| Compound | Space group | System | Theory | Remark | Result | observed |
|---|---|---|---|---|---|---|
| CsRbPb2Sn2O7 | P3 | +3% uniaxial strain along [1-100] | HSE06@PBE | doubtful: the cells may differ in a second way, such as a distortion that only some of them made, so their differences needn't come from the stated change | theoretical band gap 3.78 eV | - |
| AuBiTe2O8 | P2 | - | DFT-HSE06 | doubtful: the cell's symmetry or starting geometry may have kept it from a lower structure | theoretical smallest direct gap 2.059 eV | - |
| SiGe | P-6m2 | +1% uniaxial strain along [11-20] | rSCAN | - | theoretical smallest direct gap 0.685 eV | - |
| In2Al3As5 | C2 | +2% (001) biaxial strain | DFT-PBE | - | electron effective mass 0.05 m_e | - |
| Co2PtNi2 | R3m | +1.2% (11-20) biaxial strain | DFT-PBEsol | - | strain normal to the (11-20) plane -0.734 % | - |
| cobalt metal (Co) | Fm-3m | - | DFT-PBE | - | elastic constant C12 169.9 GPa; elastic constant C44 144.1 GPa; largest spin moment on one atom 1.739 μB; Poisson's ratio (Hill average) 0.290; longitudinal speed of sound in a polycrystal 6.244 km/s; transverse speed of sound in a polycrystal 3.394 km/s | C12 160 GPa (298 K), C44 92 GPa (298 K), Poisson's ratio 0.337 (β (fcc), 298 K); Co (P63/mmc): longitudinal speed of sound 5.88 km/s (293 K), transverse speed of sound 3.1 km/s (293 K); Co (cubic close-packed (fcc), nanocrystalline, Fm-3m): ordered moment 1.8 μB (film, 21.6 nm, for Co, 300 K, SQUID magnetometry) |
| MoSi3C4 | P3m1 | +4.5% shear strain between [11-20] and [1-100] | DFT-PBEsol | - | theoretical band gap 0.00 eV | - |
| BaGa2As2 | P21/c | - | GLLB-SC | - | theoretical band gap 2.20 eV | - |
| ZrSi5N8 | Pm | - | DFT (LDA) | - | density 3.607 g/cm³; mean distance to the nearest neighbour 1.745 Å; lattice constant a 7.732 Å; lattice constant b 2.972 Å; lattice constant c 7.777 Å; β of the conventional cell 117.7 ° | - |
| hcp elemental cadmium | - | - | DFT-r2SCAN | doubtful: it relaxed to a cell whose proportions differ from the given one's by over 8%; without LO-TO splitting | highest zone-center phonon 91 cm-1 | - |
| rhombohedral barium metatitanate | R3m | -1.5% (0001) biaxial strain | WC | - | electron effective mass 0.80 m_e | unstrained BaTiO3 (P4mm): electron mass 6.5 m_e |
| Pb2CdF6 | I4/mmm | - | HSE06@PBE | - | theoretical smallest direct gap 5.672 eV | - |
| RuIrNiCu | Pmm2 | -1.5% uniaxial strain along [100], other dimensions held | PET-OMat-S (machine-learned potential) | - | energy relative to the unstrained cell 4.053 meV/atom; uniaxial stress, positive in tension -6.881 GPa | - |
| Li2LaBiS4 | C2/m | - | mBJ | doubtful | hole mass (harmonic mean over directions) 0.966 m_e | - |
| FePt2Ni | P4/mmm | - | rSCAN | - | magnetic moment 1.27 μB/atom | - |
| Ge2CN4 | Aea2 | on the lattice of Si2CN4 | DFT-PBE | - | theoretical smallest direct gap 3.652 eV | - |
| hafnium(IV) silicate (HfSiO4) | P2/c | pressurized to 8 GPa | DFT-PBEsol | doubtful | hole mass (harmonic mean over directions) 1.913 m_e | - |
| Sn3SiGe4 | Cm | +0.5% (001) biaxial strain | DFT-PBEsol | - | volume 26.8 Å³/atom | - |
| CuNbO3 | C2/m | - | DFT-PBE | - | shortest distance from Cu to another atom 1.856 Å | - |
| NiPS3 | - | sheet, +1.5% biaxial strain in its plane | DFT (LDA) | doubtful | work function 5.28 eV | - |
| GeSi4C5 | I-4m2 | -2.4% uniaxial strain along [110] | r2SCAN+D3(BJ) | - | electron effective mass 0.30 m_e | - |
| Sn2GeSiO8 | Cmmm | -0.75% axial strain in the [010] direction | DFT-PBEsol | - | energy relative to the unstrained cell 0.933 meV/atom; uniaxial stress, positive in tension -3.402 GPa | - |
| InAlO3 | R3c | - | DFT-r2SCAN | doubtful | hole mass (harmonic mean over directions) 2.741 m_e | - |
| HfSiC2 | P3m1 | - | DFT-PBE | - | electron effective mass 0.73 m_e | - |
| Cu3CTe | Pmmm | - | PET-OMAD-S (machine-learned potential) | - | bulk modulus 101 GPa | - |
| GeSi11 | Cm | - | MACE-MPA-0 (machine-learned potential) | - | lowest optical phonon at the zone centre (negative if imaginary) 104.4 cm⁻¹ | - |
| In2GaAs3 | I-4m2 | on the lattice of In2GaP3 | DFT-PBE | - | shear modulus (Hill average) 29.03 GPa; Young's modulus (Hill average) 78.47 GPa; elastic constant C11 134.8 GPa; elastic constant C12 52.56 GPa; elastic constant C13 75.96 GPa | - |
| rutile SnO2 | P42/mnm | - | DFT-r2SCAN | - | shear modulus (Hill average) 98.85 GPa; Young's modulus (Hill average) 256.0 GPa; elastic constant C11 256.3 GPa; elastic constant C12 175.8 GPa; elastic constant C13 151.2 GPa; elastic constant C33 436.2 GPa | shear modulus 98 GPa (polycrystal, ultrasonic), Young's modulus 263 GPa (298 K), C11 262 GPa (single crystal, ultrasonic pulse superposition), C12 177.2 GPa (cassiterite (rutile structure), 298 K), C13 155.5 GPa (cassiterite (rutile structure), 298 K), C33 449.6 GPa (single crystal) |
| Pb4SSe3 | P-6m2 | - | DFT-PBEsol | - | electron effective mass 0.24 m_e | - |
| NbMnCoAl | F-43m | (001)-plane biaxial strain: -1.5%, cell clamped out of plane | MACE-MPA-0 (machine-learned potential) | - | energy relative to the unstrained cell 8.010 meV/atom; mean in-plane stress, positive in tension -6.768 GPa | - |
| AuCu3-type ScIn3 | - | - | DFT-PBEsol | - | formation energy -0.37 eV/atom | - |
| Pb2ZrSnO6 | I4mm | - | DFT-PBE | doubtful: it includes the strain energy of another functional's geometry | formation energy -2.02 eV/atom | - |